In2GaAlP3Sb (space group Cm, #8), ε_biax = +2% in the (001) plane by DFT (PBEsol) (remark: without LO-TO splitting) => highest phonon wavenumber at q = 0 (without LO–TO splitting) 371 cm⁻¹
GaAl3P3Sb (space group P3m1, #156) by hybrid DFT (HSE06) (remark: without LO-TO splitting) => highest phonon wavenumber at q = 0 (without LO–TO splitting) 459 cm⁻¹
GaAlIn2SbAs3 (space group Pmm2, #25) by DFT (PBEsol) (remark: without LO-TO splitting) => highest phonon wavenumber at q = 0 (without LO–TO splitting) 328 cm⁻¹
Cs3TlF4 (space group R3m), -1% biaxial strain in the (0001) plane by hybrid DFT (HSE06) (remark: without LO-TO splitting) => highest phonon wavenumber at q = 0 (without LO–TO splitting) 200 cm⁻¹
NaLiMgTe2 (space group I-4m2, #119) by DFT (PBEsol) (remark: without LO-TO splitting) => highest phonon wavenumber at q = 0 (without LO–TO splitting) 333 cm⁻¹
SrCa2NP (space group P4/mmm, #123) by DFT (r2SCAN) (remark: without LO-TO splitting) => highest phonon wavenumber at q = 0 (without LO–TO splitting) 359 cm⁻¹
CdBe3SeTe3 (space group R3m, #160), pressurized to 2 GPa by DFT (PBEsol) (remark: without LO-TO splitting) => highest phonon wavenumber at q = 0 (without LO–TO splitting) 548 cm⁻¹
BiTeF (space group P3m1, #156) by vdW-DF3-opt2 (remark: without LO-TO splitting) => highest phonon wavenumber at q = 0 (without LO–TO splitting) 171 cm⁻¹
CsHS (space group P21/m), on the lattice of CsHSe by DFT (r2SCAN) (remark: without LO-TO splitting) => highest phonon wavenumber at q = 0 (without LO–TO splitting) 2659 cm⁻¹
Ga5AlP2As4 (space group R3, #146), +1.2% axial strain in the [1-100] direction by DFT (PBEsol) (remark: without LO-TO splitting) => highest phonon wavenumber at q = 0 (without LO–TO splitting) 403 cm⁻¹
Cd2SnO4 (space group Pbam), +1.2% shear strain between [001] and [010] by DFT (PBEsol) (remark: without LO-TO splitting) => highest phonon wavenumber at q = 0 (without LO–TO splitting) 588 cm⁻¹
Ca2Mg3Pd2 (space group C2/m, #12), ε_biax = +1% in the (001) plane by PET-OMat-S (machine-learned potential) (remark: without LO-TO splitting) => highest phonon wavenumber at q = 0 (without LO–TO splitting) 268 cm⁻¹
Y2LuAlO6 (space group R-3, #148), ε_biax = -2% in the (10-10) plane by DFT (PBEsol) (remark: without LO-TO splitting) => highest phonon wavenumber at q = 0 (without LO–TO splitting) 708 cm⁻¹
ordered Al0.5Sc0.5N (space group C2/m, #12), +3% equibiaxial strain in (100), other strain components zero by DFT (PBEsol) (remark: without LO-TO splitting) => highest phonon wavenumber at q = 0 (without LO–TO splitting) 708 cm⁻¹
SnGeSeTe (space group P4mm, #99) by DFT (r2SCAN) (remark: without LO-TO splitting) => highest phonon wavenumber at q = 0 (without LO–TO splitting) 185 cm⁻¹
GeO2 (germanium dioxide) (space group Ibam, #72), pressurized to 6 GPa by DFT-LDA (remark: doubtful: it relaxed to a cell whose proportions differ from the given one's by over 8%; without LO-TO splitting) => highest phonon wavenumber at q = 0 (without LO–TO splitting) 798 cm⁻¹ [expt.: GeO2 (rutile-type, P42/mnm) at ambient pressure: highest zone-centre phonon 873 cm⁻¹ (300 K, micro-Raman spectroscopy)]
Ba2Cu3AgO4 (space group C2/m, #12), +2% axial strain in the [010] direction by DFT (PBEsol) (remark: without LO-TO splitting) => highest phonon wavenumber at q = 0 (without LO–TO splitting) 628 cm⁻¹
PtAg3 (space group Pm-3m), +1% uniaxial strain along [111] by DFT (PBEsol) (remark: without LO-TO splitting) => highest phonon wavenumber at q = 0 (without LO–TO splitting) 188 cm⁻¹
ZnSiN2 (zinc silicon nitride) (space group P3m1, #156) by MACE-MPA-0 (machine-learned potential) (remark: without LO-TO splitting) => highest phonon wavenumber at q = 0 (without LO–TO splitting) 963 cm⁻¹
cubic magnesium silicide, -1.2% axial strain in the [001] direction by DFT (r2SCAN) (remark: without LO-TO splitting) => highest phonon wavenumber at q = 0 (without LO–TO splitting) 291 cm⁻¹ [expt.: unstrained Mg2Si (Fm-3m): highest zone-centre phonon 266.9 cm⁻¹ (300 K, infrared-active TO mode)]
Cu2GaBTe4 (space group I-4, #82), +1% axial strain in the [100] direction by DFT (PBEsol) (remark: without LO-TO splitting) => highest phonon wavenumber at q = 0 (without LO–TO splitting) 491 cm⁻¹
NiSi2 (nickel disilicide) (space group Fm-3m, #225), ε_biax = +2.25% in the (110) plane by rVV10 (remark: without LO-TO splitting) => highest phonon wavenumber at q = 0 (without LO–TO splitting) 306 cm⁻¹
TaNbAsP (space group Pc, #7), +1.5% equibiaxial strain in (010), other strain components zero by DFT (r2SCAN) (remark: without LO-TO splitting) => highest phonon wavenumber at q = 0 (without LO–TO splitting) 359 cm⁻¹
SrAu2Ga (space group C2/m), on the lattice of SrCu2Ga by DFT (r2SCAN) (remark: without LO-TO splitting) => highest phonon wavenumber at q = 0 (without LO–TO splitting) 222 cm⁻¹